DFT results

Q: What does DFT-LDA give for NbSi₃C₂Ge₂ [No. 156]?
A: The electronic DOS in a window of about ±0.2 eV centered on the Fermi energy is 0.378 states/eV per atom.

Task: estimate the DFT (PBEsol) result for ordered In₀.₂₅Ga₀.₅Al₀.₂₅As [No. 8].
Answer: ρ_calc 5.010 g cm⁻³, avg. NN distance r_NN 2.474 angstrom, lattice parameter a 15.15 angstrom, lattice parameter b 4.068 angstrom, lattice constant c 7.058 angstrom and lattice parameter β (conventional cell) 117.7 °

Task: estimate the PET-MAD-S 1.6+D3(BJ) (machine-learned potential) result for ordered MoS₁.₅Se₀.₅ [No. 12] (ε_biax = +0.8% in the (100) plane).
Answer: energy relative to the unstrained structure 1.751 meV atom⁻¹ and direction-averaged in-plane stress σ_ip (positive for tension) 1.895 GPa

Q: What does AM05 give for Al (aluminum) [No. 225] (under 4 GPa)?
A: The mean atomic volume is 15.4 Å³ per atom.
As measured, Al (Fm-3m) at ambient pressure has a volume of 16.60 Å³/atom (diffraction).

Q: What does PW91 give for ReMo₂WS₈ [No. 187]?
A: The computed band gap E_g is 0.00 eV.

Q: What does TPSS give for 4H-zinc sulfide?
A: The computed lowest direct bandgap is 2.386 eV.
Experiment gives it a band gap of 3.85 eV (4H).

Q: What does DFT (PBEsol) give for Ga₂La [No. 191]?
A: The mean atomic volume is 23.1 Å³ per atom.
In the lab, Ga2La (P6/mmm) shows a volume of 23.72 Å³/atom (293 K, diffraction).

Task: estimate the r2SCAN+D3(BJ) result for Hf2ZrTiSe8 [P-3m1].
Answer: computed lowest direct bandgap 0.435 eV

Task: estimate the r2SCAN meta-GGA result for InCa [No. 221] (-1% uniaxial deformation along [111]).
Answer: computed band gap E_g 0.00 eV

Task: estimate the DFT (PBE) result for SnGeSi₄ [No. 156] (+1.5% uniaxial deformation along [11̄00]).
Answer: lattice parameter a 4.079 angstrom, lattice constant c 9.894 angstrom, ρ_calc 3.570 g cm⁻³, avg. NN distance r_NN 2.427 angstrom, shortest bond length from Sn to its first coordination sphere 2.540 angstrom and longest Sn–neighbour distance in the first coordination sphere 2.625 angstrom

Q: What does SevenNet-0 (machine-learned potential) give for Fe4PtNi5 [P2/m] (-4.5% biaxial strain in the (100) plane)?
A: The energy relative to the unstrained structure is 46.87 meV atom⁻¹ and the direction-averaged in-plane stress σ_ip (positive for tension) is -14.29 GPa.

Q: What does DFT-LDA give for Li₂FCl [No. 123]?
A: The electron effective mass is 0.51 m_0.